Calculated properties

Compound & Symmetry & Case & Method & Remark & Result & experiment \\
\hline
AgInS$_{5}$Zn$_{3}$ & P1, No. 1 & antimony dopant on a sulfur site ($\mathrm{Sb_{S}}$) (site 2 of 10), 1/20 substitution & PBEsol & doubtful & calculated widest gap near the Fermi level 0.231 eV & - \\
Ba$_{3}$O$_{9}$SnTi$_{2}$ & P-3m1, No. 164 & - & r2SCAN0 & - & calculated widest gap near the Fermi level 5.085 eV; calculated gap between filled and empty levels 5.085 eV & - \\
BaLaF5 & C2/c & neutral Cu interstitial, 28-atom cell & HSE03 & - & calculated widest gap near the Fermi level 2.546 eV; calculated gap between filled and empty levels 1.451 eV; net spin moment of the cell 1 μB; largest spin moment on one atom 0.124 μB & - \\
Al$_{2}$As$_{3}$In & Cc, No. 9 & lead dopant on an aluminum site ($\mathrm{Pb_{Al}}$) (site 1 of 2), 1/12 substitution & HSE06 & - & calculated widest gap near the Fermi level 1.068 eV; calculated gap between filled and empty levels 0.000 eV & - \\
MgS$_{4}$Zn$_{3}$ & Cm, No. 8 & mercury dopant on a zinc site ($\mathrm{Hg_{Zn}}$) (site 1 of 3), 1/12 substitution & PBEsol & - & calculated widest gap near the Fermi level 1.937 eV; calculated gap between filled and empty levels 1.937 eV & Zn0.75Mg0.25S (alloy, P63mc): band gap 3.95 eV (film, 300 K, optical transmission) \\
trirutile O$_{6}$Ta$_{2}$Zn & - & antimony dopant on a tantalum site ($\mathrm{Sb_{Ta}}$), 1/8 substitution & HSE06 & - & calculated widest gap near the Fermi level 4.312 eV; calculated gap between filled and empty levels 4.312 eV & undoped O6Ta2Zn (Pbcn): band gap 4.36 eV \\
BeCd$_{4}$SSe$_{4}$ & R3m, No. 160 & - & PBE0-1/3+SOC & - & calculated widest gap near the Fermi level 2.827 eV; calculated gap between filled and empty levels 2.827 eV & - \\
Ba3NiO4 & R-3c & Se substituting for O (next to 6 Ba), 1 in 16 & PBE0 & - & calculated widest gap near the Fermi level 3.956 eV; calculated gap between filled and empty levels 3.956 eV; net spin moment of the cell 8 μB; largest spin moment on one atom 1.560 μB & - \\
O$_{7}$Sc$_{3}$V & C222$_{1}$, No. 20 & - & mTASK & - & calculated widest gap near the Fermi level 2.220 eV; calculated gap between filled and empty levels 2.220 eV & - \\
Cd$_{7}$Te$_{8}$Zn & P3m1, No. 156 & neutral oxygen interstitial ($\mathrm{O_{i}}$), 48 atoms/cell & TASK & - & calculated widest gap near the Fermi level 1.957 eV; calculated gap between filled and empty levels 1.957 eV & - \\
AlAs$_{3}$BGa & Cm, No. 8 & neutral boron interstitial ($\mathrm{B_{i}}$), 36 atoms/cell & HSE06 & - & calculated widest gap near the Fermi level 1.140 eV; calculated gap between filled and empty levels 0.000 eV & - \\
AlH$_{6}$IO$_{4}$ & C2/c, No. 15 & - & DD-r2SCANH & - & calculated widest gap near the Fermi level 7.213 eV; calculated gap between filled and empty levels 7.213 eV & - \\
chalcopyrite BCuS$_{2}$ & - & lead dopant on a copper site ($\mathrm{Pb_{Cu}}$), 1/8 substitution & HSE06 & - & calculated widest gap near the Fermi level 1.021 eV; calculated gap between filled and empty levels 0.000 eV & BCuS2 (I-42d): optical gap 3.61 eV (at an unstated temperature, by diffuse reflectance, on a powder) \\
As$_{6}$GaIn$_{6}$P & P1, No. 1 & - & r2SCAN50 & - & calculated widest gap near the Fermi level 2.368 eV; calculated gap between filled and empty levels 2.368 eV & - \\
GeO$_{8}$P$_{2}$Pb & C2/c, No. 15 & neutral lead antisite on the phosphorus site ($\mathrm{Pb_{P}}$), 48 atoms/cell & HSE06 & - & calculated widest gap near the Fermi level 2.441 eV; calculated gap between filled and empty levels 1.405 eV; net spin moment of the cell 1 μB; largest spin moment on one atom 0.474 μB & - \\
AlAs$_{4}$Ga$_{6}$Sb$_{3}$ & P1, No. 1 & - & r2SCANh+SOC & - & calculated widest gap near the Fermi level 1.068 eV; calculated gap between filled and empty levels 1.068 eV & - \\
IOSc & - & sheet & HSE12 & - & calculated widest gap near the Fermi level 3.470 eV; calculated gap between filled and empty levels 3.470 eV & - \\
O$_{8}$Si$_{2}$SnZn$_{2}$ & C2/m, No. 12 & neutral vacancy on the oxygen sublattice ($\mathrm{V_{O}}$) (site 3 of 4), 26 atoms/cell & HISS & - & calculated widest gap near the Fermi level 3.926 eV; calculated gap between filled and empty levels 3.926 eV & - \\
Pb$_{2}$SeTe & P2/m, No. 10 & sulfur dopant on a selenium site ($\mathrm{S_{Se}}$) (site 2 of 2), 1/6 substitution & DD-r2SCANH & doubtful: the cells may differ in a second way, such as a distortion that only some of them made, so their differences needn't come from the stated change & calculated widest gap near the Fermi level 1.036 eV & undoped PbSe0.5Te0.5 (alloy, Fm-3m): band gap 0.3 eV (300 K, optical gap) \\
AlGa$_{3}$In$_{4}$Sb$_{8}$ & Cm, No. 8 & neutral indium antisite on the gallium site ($\mathrm{In_{Ga}}$) (site 3 of 3), 32 atoms/cell & HSE06 & - & calculated widest gap near the Fermi level 0.400 eV; calculated gap between filled and empty levels 0.400 eV & - \\
GaO$_{4}$V & Cmcm, No. 63 & germanium dopant on a gallium site ($\mathrm{Ge_{Ga}}$), 1/6 substitution & DD-r2SCANH & - & calculated widest gap near the Fermi level 3.772 eV; calculated gap between filled and empty levels 0.000 eV; net spin moment of the cell 1 μB; largest spin moment on one atom 0.389 μB & - \\
AgC$_{4}$N$_{3}$ & Ima2, No. 46 & - & LDA & - & calculated widest gap near the Fermi level 3.437 eV; calculated gap between filled and empty levels 3.437 eV & - \\
BiCa$_{4}$ITe$_{2}$ & I4/mmm, No. 139 & silicon dopant on a bismuth site ($\mathrm{Si_{Bi}}$), 1/4 substitution & HSE06 & doubtful & calculated widest gap near the Fermi level 0.713 eV; calculated gap between filled and empty levels 0.609 eV & - \\
CrAsTe & P213 & neutral Te-on-As antisite, 24-atom cell & DD-r2SCANH & - & calculated widest gap near the Fermi level 0.749 eV; calculated gap between filled and empty levels 0.000 eV; net spin moment of the cell 25 μB; largest spin moment on one atom 3.361 μB & - \\